First-principles data

When the BaMg₄Ge₃ (102) surface (P4/mmm) is calculated with RPBE, the Ead of Cl using RPBE is -1.844 eV.
We ran r²SCAN+U on Cu2CoO3 (Pmmn) and found that its calculated smallest valence-to-conduction band separation at the same k-point is 1.78 eV. In the lab, Cu2CoO3 (Pmmn) shows a band gap of 1.34 eV (nanostructure, diffuse reflectance).
When ZrVIr (Amm2) is calculated with r²SCAN, the calculated Eg is 0.00 eV.
When the Cu₂CdSiSe₂S₂ (100) surface (C2) is calculated with r²SCAN (remark: may be polar), the surface energy σ is 0.97 J/m².